Compound	Symmetry	measured	Method	Volume [A^3/atom]
Na2WO4 (sodium tungstate)	Fd-3m, No. 227	volume 13.59 Å³/atom (298 K, diffraction)	PET-OMat-S (machine-learned potential)	14.3
Pr2Ni2I	P63/mmc, No. 194	-	DFT (PBE)	25.6
ordered InAs0.5Sb0.5	P3m1, No. 156	-	DFT (PBE)	33.0
InGa5Se4S2	Cm, No. 8	-	PBE+D3(BJ)	24.4